How well do first-principles methods describe C11H7ClN4O (P-1)?

Volume
- lab: 10.91 Å³/atom (120 K, diffraction)
- calculated, r2SCAN+rVV10: 10.49 Å³/atom